DFT results

DFT-PBEsol predicts that KI (Pm-3m) (+2.4% biaxial strain in the (110) plane, other dimensions held) has an average nearest-neighbor distance ⟨dNN⟩ of 3.694 Å, a minimum distance from I to its nearest neighbors of 3.694 Å and a longest I bond length in the first coordination shell of 3.752 Å. DFT-r2SCAN predicts that Hf1 O6 Pb2 Ti1 (I4mm) (remark: doubtful) has an electron band mass of 0.96 mₑ. DFT-PBE gives cubic zinc monosulfide (pressurized to 6 GPa) a length of lattice vector a of 5.314 Å, a density of 4.313 g cm⁻³, an average nearest-neighbor distance ⟨dNN⟩ of 2.301 Å, a minimum distance from S to its nearest neighbors of 2.301 Å, a longest S bond length in the first coordination shell of 2.301 Å and a ΔV/V0 of -7.038 %. Experimentally, ZnS (cubic, F-43m) at ambient pressure has a = 5.41 Å (300 K). Experimentally, ZnS (sphalerite, F-43m) at ambient pressure has a density of 4 g/cm³ (298 K). PET-MAD-S 1.6 (machine-learned potential) gives Ge3 Si2 Sn3 (P3m1) a V/N of 26.6 Å3/atom. SCAN predicts that an ultrathin sheet of carbon (biaxial in-plane strain ε = +3.2%) has a softest optical mode frequency at q = 0 (negative if unstable) of 853.7 cm⁻¹. AM05 gives Bi1 I6 In1 K2 (Fm-3m) (pressurized to 3 GPa) a V/N of 42.3 Å3/atom. DFT (LDA) predicts that Co1 Ni4 Si10 (Immm) (+2.4% (001) biaxial strain) has an electronic density of states near the Fermi level (within about 0.4 eV) of 0.244 states/eV per atom. DFT-PBEsol gives bcc elemental antimony a V/N of 25.8 Å3/atom. When Sb (R-3m) is measured, the volume is 30.20 Å³/atom (diffraction). PET-OMAD-S (machine-learned potential) gives vacancy-ordered double perovskite rubidium hexachlorostannate(IV) (Fm-3m) (remark: without LO-TO splitting) a highest phonon wavenumber at q = 0 (without LO–TO splitting) of 300 cm⁻¹. Measurements on Rb2SnCl6 (Fm-3m) find a highest zone-centre phonon of 318 cm⁻¹ (at room temperature, by Raman spectroscopy, on small crystals). GFN1-xTB (tight binding) predicts that 3R-WS2 (R3m) (at 1 GPa) has a V/N of 16.7 Å3/atom. When WS2 (R3m) at ambient pressure is measured, the volume is 17.74 Å³/atom (diffraction). DFT-PBEsol predicts that Cu1 Mg4 Se5 (I4/mmm) ((001) biaxial strain, ε∥ = +1.5%, ε⊥ = 0) has an average nearest-neighbor distance ⟨dNN⟩ of 2.648 Å, a minimum distance from Cu to its nearest neighbors of 2.560 Å and a longest Cu bond length in the first coordination shell of 2.729 Å. DFT-PBE predicts that A15 Nb3Si has a V/N of 16.7 Å3/atom. In the lab, Nb3Si (Pm-3m) shows a volume of 18.79 Å³/atom (diffraction).